Simulation summary

At the Stillinger-Weber (force field) level, CdHgSeTe (Pmm2, orthorhombic) shows an average volume per atom of 30.8 Å³ per atom. At the PET-OMat-S (machine-learned potential) level, C2NbTa (P-6m2, hexagonal) ((10-10) plane strained biaxially by +1.5%) shows an average volume per atom of 11.9 Å³ per atom. At the TPSS level, Pb2STe (Ima2, orthorhombic) (in the unit cell of Hg2TeS) shows a density of states within about 0.2 eV of the Fermi energy of 0.284 states/eV per atom. According to DFT (PBE), Cd4S4SeSn (I-4m2, tetragonal) (remark: doubtful: it includes the strain energy of another functional's geometry) has an E_form of -0.48 eV/atom. At the MACE-MPA-0+D3(BJ) (machine-learned potential) level, Ga3InO6 (Cm, monoclinic) shows an average volume per atom of 11.9 Å³ per atom. According to DFT (PBE), YScInN3 (I4mm) has a unit cell dimension a of 3.345 angstrom, a c-axis lattice parameter of 14.17 angstrom, a theoretical density of 6.091 g/cc, an average nearest-neighbor distance ⟨d_NN⟩ of 2.279 angstrom, a shortest In–neighbor distance in the first coordination shell of 2.273 angstrom and a maximum first-shell In–neighbour separation r_max of 2.576 angstrom. At the DFT (PBEsol) level, HfO8SiZr2 (P2/m, monoclinic) (in the unit cell of HfZr2TiO8) shows an effective mass of electrons of 0.88 m_0. At the DFT-LDA level, BAs (P63/mmc) shows an average volume per atom of 17.7 Å³ per atom. In the lab, BAs (F-43m) shows a volume of 13.63 Å³/atom (diffraction). According to HSE06@PBE, a 2D sheet of MoSSe has a calculated band-gap energy of 2.29 eV. According to DFT-LDA, a 2D sheet of BiGeSbTe4 (uniaxially strained in-plane by -1%, normal to a shortest lattice vector) (remark: doubtful) has an electron affinity of 5.15 eV. At the MACE-MPA-0+D3(BJ) (machine-learned potential) level, Li4O8SeTe (Amm2, orthorhombic) ((001) plane strained biaxially by +3%) shows an E_strained − E_unstrained of 5.158 meV atom⁻¹ and an average in-plane stress (σ_xx + σ_yy)/2 (tensile > 0) of 2.263 GPa. According to DFT-LDA, Ge6Re6Sc (P6/mmm, hexagonal) has a density of states within about 0.4 eV of the Fermi energy of 0.756 states/eV per atom. At the DFT (PBEsol) level, body-centered cubic Al (remark: doubtful) shows a ΔE vs. FCC of 108.4 meV atom⁻¹. According to PET-OMat-S (machine-learned potential), Ge2Si2Ti3Zr (Pm, monoclinic) has an average volume per atom of 16.3 Å³ per atom. According to DFT (PBE), BrPPd2 (P-6m2, hexagonal) (remark: doubtful) has a density of states within about 0.4 eV of the Fermi energy of 0.694 states/eV per atom. At the MACE-MPA-0 (machine-learned potential) level, AlGa4InN6 (P3m1, trigonal) shows an E_form of -0.55 eV/atom.